First-principles data

At the EAM (force field) level, FeCo3PtNi3 [P4mm] (+2% uniaxial strain along [001]) shows a volume of 11.4 Å³ per atom.

According to DFT-PBE, FeMn2O4 [No. 227] (in the unit cell of FeNi2O4) has a mean distance to the nearest neighbour of 1.917 Å and a mean distance from the Mn site to its 6 nearest neighbours of 1.945 Å.

According to DFT-PBE, TaWC2 [P3m1] (-3.6% uniaxial strain along [1-100]) has a lattice constant a of 3.224 Å, a lattice constant c of 5.847 Å, a density of 12.04 g/cm³, a mean distance to the nearest neighbour of 2.038 Å, a shortest distance from C to its first shell of neighbours of 2.005 Å and a longest distance from C to its first shell of neighbours of 2.090 Å.

According to DFT-r2SCAN, CrMoN2 [Pmm2] (-0.5% biaxial strain in the (001) plane) has a density of states within about 0.2 eV of the Fermi level of 0.598 states/eV per atom and a mean Fermi velocity of 3.630 10⁵ m/s.

According to AM05, In2AsSb [P3m1] has a volume of 31.6 Å³ per atom.

At the RPBE level, LaYO3 [P3m1] shows a volume of 15.7 Å³ per atom.

At the GW (G₀W₀@PBE) level, Li7Ag2N3 [No. 166] (sheared by +5.4% between the [1-100] and [0001] axes) shows a calculated band gap of 0.88 eV.

According to DFT-PBEsol, hexagonal-diamond germanium [No. 194] has a lattice constant a of 3.999 Å, a lattice constant c of 6.585 Å, a density of 5.291 g/cm³ and a mean distance to the nearest neighbour of 2.452 Å. Measurements on Ge (P63/mmc) find a = 3.986, c = 6.577 Å (nanostructure, synchrotron X-ray diffraction). Measurements on Ge (α, Fd-3m) find a density of 5.32 g/cm³.

At the DFT-r2SCAN level, CuPt-ordered GaP0.5As0.5 (ε_[0001] = +1.6%, uniaxial) shows a calculated band gap of 1.10 eV. In the lab, unstrained GaP0.5As0.5 (alloy, F-43m) shows a band gap of 2.0 eV (300 K).

According to PBE0, tausonite (strontium titanium oxide) (under 2 GPa pressure) has a calculated band gap of 4.09 eV. In experiments on SrTiO3 (perovskite, Pm-3m) at ambient pressure, the band gap is 3.25 eV (indirect).

According to DFT (LDA), ordered In0.5Ga0.5Se0.5Te0.5 [No. 187] has a volume of 28.7 Å³ per atom.

At the DFT-r2SCAN level, HgZnS2 [Cm] shows a volume of 22.6 Å³ per atom.